First-principles data

Calculations on Li2ZnSnSe2Te2 (C2) with PBEsol+D3 yield a mean atomic volume of 26.4 Å^3/atom.
With PET-OMAD-S (machine-learned potential), we obtain for Ba₂Sr₂Ca₄Si₃Ge (#107) a C44 of 13.76 GPa, a ν_VRH of 0.263, a vL (polycrystal) of 3.993 km s⁻¹, a speed of sound (shear waves, polycrystal) of 2.264 km s⁻¹ and a Debye temperature from elastic constants of 237.2 K.
Calculations on Ga₂AlN₂P (#156) with vdW-DF-cx yield a mean atomic volume of 13.8 Å^3/atom.
Calculations on Ti₄WZn₃ (#123) with r2SCAN yield an a of 3.181 angstrom, a lattice constant c of 12.29 angstrom, a theoretical density of 7.633 g cm⁻³ and a mean NN distance of 2.713 angstrom.
Measurements on unstrained LaNbO4 (C2/c) find a volume of 13.85 Å³/atom (diffraction). With r2SCAN, we obtain for fergusonite LaNbO4 (C2/c) (-0.8% uniaxial strain along [001]) a mean atomic volume of 13.9 Å^3/atom.
With PBEsol, we obtain for ScInAlN₃ (#156) a B0 of 213 GPa.
Calculations on TiNi₆Si₄ (#187) with PBEsol yield an electrical resistivity at 300 K of 49.9 μΩ cm.
Calculations on Pb₂Zn₂S₃Te (#160) with r2SCAN (remark: doubtful: the gap is so narrow that the bands may be crossed or inverted) yield a calculated band gap Eg of 0.12 eV.
Calculations on Al4P2AsSb (P-4m2) with PBEsol (remark: doubtful) yield a hole effective mass (harmonic mean over directions) of 0.349 m0.
Calculations on Ti₂PdZn (#139) with PBEsol yield an a of 3.835 angstrom, a lattice constant c of 8.073 angstrom, a theoretical density of 7.485 g cm⁻³ and a mean NN distance of 2.711 angstrom.
With SOGGA, we obtain for In5As3S2O (Pmm2) a mean atomic volume of 27.4 Å^3/atom.
With PBEsol, we obtain for MgPtNiAl (F-43m) an E_form of -0.68 eV atom⁻¹.
With OFR2, we obtain for La₆AsPSe₄ (#12) (remark: doubtful: it includes the strain energy of another functional's geometry) an E_form of -2.05 eV atom⁻¹.
Calculations on TaWNb₂P₄ (#42) with LDA yield an E_form of -0.94 eV atom⁻¹.
With PBEsol, we obtain for Y2NiZnSi2 (Pmm2) a mean atomic volume of 18.4 Å^3/atom.
With r2SCAN, we obtain for HfTa₂Nb₃C₆ (#99) an average DOS within approximately ±0.4 eV of the Fermi level of 0.324 states/eV per atom.
Calculations on CaLiAs (#139) with HSE06 (remark: doubtful) yield a calculated direct gap Eg,dir of 0.631 eV.
With r2SCAN, we obtain for TaRh₂ (#65) (biaxial ε∥ = +1.6%, (001) plane) an average DOS within approximately ±0.2 eV of the Fermi level of 0.431 states/eV per atom, an elastic strain energy of 8.584 meV atom⁻¹ and a mean in-plane normal stress in the tension-positive convention of 5.771 GPa.
With r2SCAN, we obtain for NaBiSTe (R3m) an a of 4.255 angstrom, a lattice constant c of 21.62 angstrom, a theoretical density of 5.754 g cm⁻³ and a mean NN distance of 2.953 angstrom.
Calculations on K₂Ag₂ThS₄ (#12) ([100] axis strained uniaxially by -0.8%) with B3PW91 yield a calculated band gap Eg of 2.87 eV.
Calculations on Cs₅AuSOSe (#99) with r2SCAN yield a mean atomic volume of 44.0 Å^3/atom.
With rev-vdW-DF2, we obtain for BaGaAlSe₄ (#125) (biaxial ε∥ = +0.75%, (001) plane) a mean atomic volume of 30.0 Å^3/atom.
With PBEsol, we obtain for Cu2CrBr6 (R-3) (on the lattice of Cu2MoBr6) an average DOS within approximately ±0.2 eV of the Fermi level of 1.342 states/eV per atom, a spin polarization near the Fermi level of 8.19 % and a largest local spin magnetic moment μ_spin of 3.272 μ_B.
Calculations on Mg₂HgZn₂Te₅ (#160) with PBEsol yield a calculated band gap Eg of 0.65 eV.